Formula  Space group  System  Functional  Remark  Result  experiment
Sc6Bi2Se11S  Pm  -  DFT (r2SCAN)  doubtful  hole eff. mass (directional harmonic avg.) 0.576 m0  -
Ag2SbS3(100) surface  No. 44  film thickness 9.2 Å  MGGAC  -  conduction band minimum below the vacuum level 4.44 eV  -
La12Y3In  No. 123  V_La^{0} center (site 3 of 5), 32-atom host supercell  DFT (r2SCAN)  doubtful: the cells may differ in a second way, such as a distortion that only some of them made, so their differences needn't come from the stated change  DOS within ~0.4 eV of E_F 1.313 states/eV per atom  -
TlCuBiCl6  No. 5  -  DFT (LDA)  doubtful: the gap is so narrow that the bands may be inverted  hole eff. mass (directional harmonic avg.) 1.750 m0  -
barium metatitanate (BaTiO3)  No. 15  (110)-oriented surface, film thickness 15.1 Å  optPBE-vdW  doubtful: it includes the strain energy of another functional's geometry  γ_surf 0.57 J m⁻²  -
Sr2RuCuO6(100) surface  No. 87  film thickness 7.9 Å  hybrid DFT (HSE06)  doubtful  calculated electronic band gap 0.20 eV  -
calcium iridate (CaIrO3)  No. 63  -  hybrid DFT (HSE06)  -  DOS within ~0.4 eV of E_F 0.255 states/eV per atom  -
Ba2YTaO6  I4/m  -  DFT (r2SCAN)  -  calculated E_g^dir 4.100 eV  Ba2YTaO6 (Fm-3m): band gap 4.6 eV (powder, diffuse reflectance)
Pd5Cu3  Cmmm  Au substituting for Cu (next to 2 Cu and 10 Pd), 1 in 12  r²SCAN+SOC  -  DOS within ~0.4 eV of E_F 0.876 states/eV per atom  -
Cr3Si-type Nb3Rh  -  Mn_Nb center, on 1 of 24 sublattice sites  r²SCAN+rVV10  doubtful  total magnetization of the cell 2.787 μB  -
L12 Pt3Ag  Pm-3m  Y substituting for Ag, 1 in 8  PET-MAD-S 1.6 (machine-learned potential)  -  substitutional energy -4.09 eV  -
Nb2B3  Cmcm  (001) surface, 6.2 Å film  optPBE-vdW  doubtful: it includes the strain energy of another functional's geometry  γ_surf 3.15 J m⁻²  -